Computed values

Measurements on GeS2 (P21/c) find a formation enthalpy of -125 kJ/mol (at 298 K, by fluorine bomb calorimetry). Within r²SCAN+rVV10, germanium disulfide [C2/c] is found to have a formation energy per atom of -0.2 eV atom⁻¹.

Within DFT (r2SCAN), Cu5O4F [P21] is found to have a formation energy per atom of -0.9 eV atom⁻¹.

Within r²SCAN+rVV10, BeGaSiP3 [P222] is found to have a formation energy per atom of -0.5 eV atom⁻¹.

Measurements on KFeO2 (Pbca) find a formation enthalpy of -691 kJ/mol, or -1.79 eV/atom (298 K, thermochemical tables). Within r²SCAN+U, KFeO2 [C2/c] is found to have a formation energy per atom of -1.6 eV atom⁻¹.

Within DFT (r2SCAN), barium zirconium borate [P21/m] is found to have a formation energy per atom of -3.1 eV atom⁻¹.

When MgF2 (P42/mnm) is measured, the formation enthalpy is -1124 kJ/mol (quoted CODATA key value). Within DFT (r2SCAN), magnesium fluoride [Cmcm] is found to have a formation energy per atom of -3.7 eV atom⁻¹.

BaSr2Tc3O9 [Imma] was studied in hybrid DFT (HSE06), where its formation energy per atom equals -2.3 eV atom⁻¹.

ZrVGe2 [Immm] was studied in DFT (r2SCAN), where its formation energy per atom equals -0.6 eV atom⁻¹.

Within hybrid DFT (HSE06), SrLaAlTiO6 [F-43m] is found to have a formation energy per atom of -3.3 eV atom⁻¹.

Within DFT (r2SCAN), SrAgNbO4 [Imma] is found to have a formation energy per atom of -2.5 eV atom⁻¹.

BaRh2SiS6 [P21/c] was studied in DFT (r2SCAN), where its formation energy per atom equals -1.0 eV atom⁻¹.

Within r²SCAN+rVV10, La2ZnNiS6 [Pc] is found to have a formation energy per atom of -1.5 eV atom⁻¹.

Nb5MoBiSb [Pmm2] was studied in DFT (r2SCAN), where its formation energy per atom equals -0.2 eV atom⁻¹.

Within DFT (r2SCAN), SrHfSnS5 [Cmc21] is found to have a formation energy per atom of -1.4 eV atom⁻¹.

LaBi2ScO6 [I4mm] was studied in r²SCAN+rVV10, where its formation energy per atom equals -2.5 eV atom⁻¹.

Within DFT (r2SCAN), Ni3Cu3Te [Amm2] is found to have a formation energy per atom of 0.0 eV atom⁻¹.